DFT results

Within PBE, monoclinic Hf3PtSi4 (Pm) (cell parameters taken from Ti3PtSi4) is found to have a D(E) averaged from about 0.2 eV below to about 0.2 eV above E_F of 0.396 states/eV per atom.

SnGe9 (Imm2) was studied in GFN1-xTB (tight binding), where its D(E) averaged from about 0.2 eV below to about 0.2 eV above E_F equals 0.027 states/eV per atom.

Hf3ZrN2 (Amm2) was studied in PBE, where its D(E) averaged from about 0.2 eV below to about 0.2 eV above E_F equals 0.439 states/eV per atom.

CsCl-type TiRu was studied in PBE, where its D(E) averaged from about 0.2 eV below to about 0.2 eV above E_F equals 0.266 states/eV per atom and its average v_F equals 6.598 10⁵ m/s.

Within LDA, rhombohedral ordered Sn0.4Si0.6 (R-3m) is found to have a D(E) averaged from about 0.2 eV below to about 0.2 eV above E_F of 0.102 states/eV per atom.

trigonal H2PtO2 (P-3m1) was studied in rev-vdW-DF2, where its D(E) averaged from about 0.2 eV below to about 0.2 eV above E_F equals 0.365 states/eV per atom.

Ru3Al4 (Cm) was studied in PBE, where its D(E) averaged from about 0.2 eV below to about 0.2 eV above E_F equals 0.561 states/eV per atom.

Within LDA, orthorhombic AlB3N3Sb (Pmm2) is found to have a D(E) averaged from about 0.2 eV below to about 0.2 eV above E_F of 0.111 states/eV per atom.

tetragonal In2SbBi (P4mm) was studied in PBE+D3(BJ), where its D(E) averaged from about 0.2 eV below to about 0.2 eV above E_F equals 0.264 states/eV per atom and its average v_F equals 6.533 10⁵ m/s.

orthorhombic BaHfInSi2 (Cmmm) (at 1.5 GPa) was studied in r2SCAN, where its D(E) averaged from about 0.2 eV below to about 0.2 eV above E_F equals 0.350 states/eV per atom.

Within PW91, orthorhombic Ta2S5 (Cmmm) is found to have a D(E) averaged from about 0.2 eV below to about 0.2 eV above E_F of 0.560 states/eV per atom.

Within PBEsol, Sr2TiMnO6 (P4/mmm) (+2% uniaxial strain along [100], other dimensions held) (remark: not the ground state; doubtful) is found to have a D(E) averaged from about 0.2 eV below to about 0.2 eV above E_F of 0.123 states/eV per atom and a spin polarisation near the Fermi level of 61.70 %.

rhombohedral Co2PtNi2 (R-3m) (+1.6% (0001) biaxial strain) was studied in r²SCAN+rVV10, where its D(E) averaged from about 0.2 eV below to about 0.2 eV above E_F equals 1.058 states/eV per atom, its spin polarisation near the Fermi level equals -72.93 % and its maximum local spin moment equals 1.975 μ_B.

MnP-type PdGe was studied in LDA, where its D(E) averaged from about 0.2 eV below to about 0.2 eV above E_F equals 0.273 states/eV per atom.

A sheet of HfZrSn2Te8 (-0.75% biaxial strain in its plane) was studied in PBEsol, where its D(E) averaged from about 0.2 eV below to about 0.2 eV above E_F equals 0.403 states/eV per atom, its E_strained − E_unstrained equals 1.206 meV atom⁻¹ and its average in-plane stress (tensile positive) equals -0.462 N/m.

tetragonal KFe2BiAs (I4mm) (+1.5% (100) biaxial strain) was studied in r2SCAN, where its D(E) averaged from about 0.2 eV below to about 0.2 eV above E_F equals 0.451 states/eV per atom, its spin polarisation near the Fermi level equals -0.29 % and its maximum local spin moment equals 2.351 μ_B.

rhombohedral TaNbVC2 (R3m) was studied in r2SCAN, where its D(E) averaged from about 0.2 eV below to about 0.2 eV above E_F equals 0.366 states/eV per atom.

Within PBEsol, hexagonal LuAuGe (P6_3mc) (uniaxial [0001] strain of +1%, laterally clamped) (remark: doubtful) is found to have a D(E) averaged from about 0.2 eV below to about 0.2 eV above E_F of 0.155 states/eV per atom.

Within LDA, hexagonal MoBr3 (P6_3/mcm) is found to have a D(E) averaged from about 0.2 eV below to about 0.2 eV above E_F of 0.254 states/eV per atom, a spin polarisation near the Fermi level of 44.08 % and a maximum local spin moment of 1.620 μ_B.

Within PBEsol, tetragonal V2O2S (I4_1md) is found to have a D(E) averaged from about 0.2 eV below to about 0.2 eV above E_F of 0.763 states/eV per atom, a spin polarisation near the Fermi level of 23.52 % and a maximum local spin moment of 1.035 μ_B.

Within r2SCAN, orthorhombic TaNb3C2N2 (Pmm2) (+1% (001) biaxial strain) is found to have a D(E) averaged from about 0.2 eV below to about 0.2 eV above E_F of 0.539 states/eV per atom, an E_strained − E_unstrained of 4.819 meV atom⁻¹ and an average in-plane stress (tensile positive) of 6.942 GPa.

trigonal Ge2SiC (P3m1) (at 4 GPa) was studied in PBE, where its D(E) averaged from about 0.2 eV below to about 0.2 eV above E_F equals 0.281 states/eV per atom.

Within rev-vdW-DF2, hexagonal NbMoS4 (P-6m2) (uniaxial strain ∥ [11-20]: +1.5%) is found to have a D(E) averaged from about 0.2 eV below to about 0.2 eV above E_F of 0.448 states/eV per atom, an E_strained − E_unstrained of 2.281 meV atom⁻¹ and a uniaxial stress (tension positive) of 2.502 GPa.

SnSi2CGe2 (P3m1) was studied in LDA (remark: doubtful: the cell's symmetry or starting geometry may have kept it from a lower structure), where its D(E) averaged from about 0.2 eV below to about 0.2 eV above E_F equals 0.281 states/eV per atom.

Within r2SCAN, hexagonal Co3Ag (P-6m2) is found to have a D(E) averaged from about 0.2 eV below to about 0.2 eV above E_F of 0.783 states/eV per atom, an average v_F of 3.300 10⁵ m/s, a spin polarisation near the Fermi level of -68.12 % and a maximum local spin moment of 1.866 μ_B.

trigonal Pb3Si2C3 (P3m1) (cell parameters taken from Ge3Si2C3) was studied in r²SCAN+rVV10, where its D(E) averaged from about 0.2 eV below to about 0.2 eV above E_F equals 0.149 states/eV per atom.

Within revPBE, tetragonal Sn2GeC (P-4m2) (remark: doubtful) is found to have a D(E) averaged from about 0.2 eV below to about 0.2 eV above E_F of 0.124 states/eV per atom.

Experimentally, LuFe2 (Fd-3m) has an ordered moment of 1.69 μB (polycrystal, for Fe, 4.2 K, 57Fe spin-echo NMR). Within PBE, C15 LuFe2 (Fd-3m) (FM ordering) is found to have a D(E) averaged from about 0.2 eV below to about 0.2 eV above E_F of 0.923 states/eV per atom, a spin polarisation near the Fermi level of 8.45 % and a maximum local spin moment of 1.823 μ_B.

tetragonal ordered Zr0.6Ti0.4N (I4/mmm) was studied in PBEsol, where its D(E) averaged from about 0.2 eV below to about 0.2 eV above E_F equals 0.392 states/eV per atom.

Within PBEsol, tetragonal Pr2SnGe2 (P4/mbm) is found to have a D(E) averaged from about 0.2 eV below to about 0.2 eV above E_F of 3.119 states/eV per atom, a spin polarisation near the Fermi level of 83.84 % and a maximum local spin moment of 1.998 μ_B.

Within rev-vdW-DF2, rhombohedral NiZnO2 (R-3m) (cell parameters taken from SnZnO2) is found to have a D(E) averaged from about 0.2 eV below to about 0.2 eV above E_F of 0.497 states/eV per atom, a spin polarisation near the Fermi level of -74.49 % and a maximum local spin moment of 1.461 μ_B.

Within SCAN, Co2Ni2PbGe (P3m1) (at 5 GPa) is found to have a D(E) averaged from about 0.2 eV below to about 0.2 eV above E_F of 0.791 states/eV per atom.